Simulation summary

[rMS-RPBEl] Ag₂Ta₅W (space group P-4m2): volume per atom = 17 Å^3/atom
[r2SCAN meta-GGA] Ba₂STe (space group P4/nmm): volume per atom = 43 Å^3/atom
[rev-vdW-DF2] PtGe2 (space group Pnnm): volume per atom = 18 Å^3/atom [measured: volume = 17.39 Å³/atom (diffraction)]
[DFT (PBEsol)] Rb4KNaLi2Te4 (space group I-42m): volume per atom = 36 Å^3/atom
[DFT (PBEsol)] GaTi₃C (space group Pm-3m), +3% biaxial strain in the (001) plane: volume per atom = 15 Å^3/atom
[MACE-MPA-0 (machine-learned potential)] SrZnO2 (space group R-3m), +1% biaxial strain in the (10-10) plane: volume per atom = 20 Å^3/atom [measured: unstrained SrZnO2 (Pnma): volume = 13.90 Å³/atom (diffraction)]
[DFT (PBEsol)] Al₄PtNiCo₁₀ (space group Imm2), -3% uniaxial strain along [100]: volume per atom = 11 Å^3/atom
[PET-OMat-S (machine-learned potential)] Pb₂CaSrTe₄ (space group Cmmm): volume per atom = 35 Å^3/atom
[r2SCAN meta-GGA] C49 zirconium disilicide, +1% biaxial strain in the (010) plane: volume per atom = 17 Å^3/atom [measured: unstrained ZrSi2 (Cmcm): volume = 16.79 Å³/atom (diffraction)]
[PET-MAD-S 1.6 (machine-learned potential)] BeSe₂ (space group Pnnm), at 2 GPa: volume per atom = 17 Å^3/atom
[r²SCAN+SOC] WTa₄ (space group I4/m): volume per atom = 18 Å^3/atom
[rev-vdW-DF2] Mo₃S₃Se₂Te (space group Cm): volume per atom = 20 Å^3/atom